Benchmark for RbC4O4N3H2 (P21/c)

Volume: calculated: DFT (r2SCAN) 11.92 Å³/atom; r2SCAN+rVV10 11.21 Å³/atom | experiment: 11.94 Å³/atom (298 K, diffraction)